First-principles data

formula & symmetry & system & method & remark & result & measured \\
\hline
tetragonal ordered Si$_{0.125}$Ge$_{0.875}$ & P-4m2 & - & DFT-PBEsol & - & V/N 22.4 Å³/atom & - \\
orthorhombic Ba$_{2}$In$_{2}$O$_{5}$ & - & - & DFT-PBEsol & - & lowest Γ-point phonon frequency excluding acoustic modes (imaginary reported as negative) 78.25 1/cm & - \\
wurtzite InN & - & strained +1.5% in shear between [1-100] and [0001] & DFT-PBEsol & without LO-TO splitting & highest-frequency Γ mode without LO–TO splitting 560 1/cm & InN (F-43m): highest zone-centre phonon 457 cm⁻¹ (film, Raman scattering) \\
orthorhombic ordered AgSn$_{0.5}$Ge$_{0.5}$Te$_{2}$ & Fmm2 & - & PET-OMat-S (machine-learned potential) & - & G$_{Hill}$ 9.58 GPa; E$_{VRH}$ 25.74 GPa; Voigt-Reuss-Hill Poisson ratio ν$_{VRH}$ 0.343; polycrystalline longitudinal sound velocity 2.668 km s⁻¹; S-wave velocity of the polycrystalline material 1.304 km s⁻¹; elastic Debye temperature θ$_{D}$ 134.9 K & - \\
orthorhombic K$_{2}$PtSe$_{2}$ & Immm & strained +0.75% in shear between [100] and [010] & DFT-PBEsol & - & static dielectric constant 10.2 & - \\
CuGaSn & F-43m & - & DFT-HSE06 & - & calculated electronic band gap 0.00 eV & - \\
tetragonal BeAl$_{2}$SiAs$_{4}$ & I-42m & - & HISS & - & calculated E$_{g}$^dir 2.106 eV & - \\
orthorhombic ordered Sr$_{0.75}$Ca$_{0.25}$O & Cmmm & - & DFT-HSE06 & doubtful & average electron effective mass 0.53 m_e & - \\
Hf2Nb2N3 & I4/mmm & - & DFT-HSE06 & - & calculated electronic band gap 0.00 eV & - \\
orthorhombic CaAgAsO$_{4}$ & Cmcm & - & vdW-DF-cx & - & enthalpy of formation -1.76 eV atom⁻¹ & - \\
rhombohedral Au$_{4}$SiP & R-3m & - & r2SCAN+SOC & - & calculated electronic band gap 0.00 eV & - \\
orthorhombic Cs$_{2}$CaSe$_{2}$ & Ibam & - & PET-OMAD-S (machine-learned potential) & - & enthalpy of formation -1.43 eV atom⁻¹ & - \\
monoclinic Ca$_{3}$Zn$_{2}$P$_{4}$ & C2/m & - & DFT-PBEsol & - & lowest Γ-point phonon frequency excluding acoustic modes (imaginary reported as negative) 102.3 1/cm & - \\
hexagonal ordered Si$_{0.5}$Sn$_{0.5}$ & P-6m2 & under biaxial strain of +1.6% in the (0001) plane & DFT-HSE06 & - & calculated E$_{g}$^dir 0.461 eV; E$_{strain}$ 7.050 meV/atom; mean in-plane stress σ$_{∥}$ (positive = tensile) 2.438 GPa & - \\
tetragonal Cr$_{2}$Mn$_{3}$Al & P4/mmm & under biaxial strain of +1.5% in the (001) plane & HSEsol & - & density of electronic states g(E) within roughly 0.2 eV on either side of the Fermi level 0.194 states/eV per atom; E$_{strain}$ 9.431 meV/atom; mean in-plane stress σ$_{∥}$ (positive = tensile) 9.202 GPa & - \\
CaLaPdZn2 & Imm2 & - & r2SCAN+SOC & - & calculated electronic band gap 0.00 eV & - \\
Mn2Fe4Al3In3 & I4/mmm & - & DFT-HSE06 & - & V/N 16.5 Å³/atom & - \\
orthorhombic Zr$_{2}$VC$_{3}$ & Immm & - & DFT-PBEsol & - & polycrystalline longitudinal sound velocity 8.620 km s⁻¹; S-wave velocity of the polycrystalline material 5.169 km s⁻¹; elastic Debye temperature θ$_{D}$ 756.2 K & - \\
In7NAs6 & R3m & - & SevenNet-l3i5 (machine-learned potential) & - & lowest Γ-point phonon frequency excluding acoustic modes (imaginary reported as negative) 22.78 1/cm & - \\
monoclinic Zr$_{2}$N$_{2}$Se & C2/m & - & DFT-HSE06 & - & V/N 15.2 Å³/atom & - \\
tetragonal Fe$_2$ErSi$_2$ & I4/mmm & (001) plane strained biaxially by +1% & DFT-r2SCAN & doubtful: the cell isn't fully relaxed & V/N 14.9 Å³/atom & - \\
orthorhombic ordered Mg$_{0.5}$Zn$_{0.5}$O & Pmn2$_{1}$ & under biaxial strain of -0.8% in the (001) plane & DD-r2SCANH & - & calculated E$_{g}$^dir 4.720 eV & Mg0.5Zn0.5O (alloy, P63mc): band gap 4.5 eV (film) \\
cubic Ni$_{3}$ZnC & Pm-3m & (001) in-plane biaxial strain of +1.6%, no out-of-plane cell relaxation & DFT-PBEsol & - & lowest Γ-point phonon frequency excluding acoustic modes (imaginary reported as negative) 138.6 1/cm & - \\
tetragonal SrMg$_{3}$S$_{4}$ & P4/mmm & - & HSE06+BSE & - & n$_{BSE}$(589 nm) 2.589 & - \\
tetragonal ordered Ge$_{0.25}$Si$_{0.75}$ & P-4m2 & under biaxial strain of -1.5% in the (001) plane & DFT-HSE06 & - & calculated E$_{g}$^dir 1.293 eV & - \\
Ca2AgIn & Fm-3m & - & DFT-r2SCAN & - & a 7.539 Å; density 4.694 g/cm³; mean nearest-neighbour (NN) spacing 3.265 Å & - \\
tetragonal MgGa$_{3}$ & P4/mmm & - & DFT-PBEsol & - & C13 48.48 GPa; C33 79.08 GPa; C44 16.29 GPa; Voigt-Reuss-Hill Poisson ratio ν$_{VRH}$ 0.380; polycrystalline longitudinal sound velocity 3.778 km s⁻¹; S-wave velocity of the polycrystalline material 1.664 km s⁻¹ & - \\
InAl3AsSb3 & Cm & - & r2SCAN+D3(BJ) & - & harmonic average of the effective mass of holes over crystal directions 0.183 m_e & - \\
rhombohedral ZrV$_{2}$C$_{2}$ & R-3m & - & vdW-DF-cx & - & V/N 11.7 Å³/atom & - \\
rhombohedral ScBiS$_{3}$ & R3c & - & PET-OMat-S (machine-learned potential) & - & V/N 24.3 Å³/atom & - \\
TiSiC2 & R3m & - & r2SCAN+D3(BJ) & - & static dielectric constant 18.5 & - \\
CaCdZn2Te4 & R3m & - & r2SCAN+D3(BJ)-ATM & - & harmonic average of the effective mass of holes over crystal directions 0.424 m_e & - \\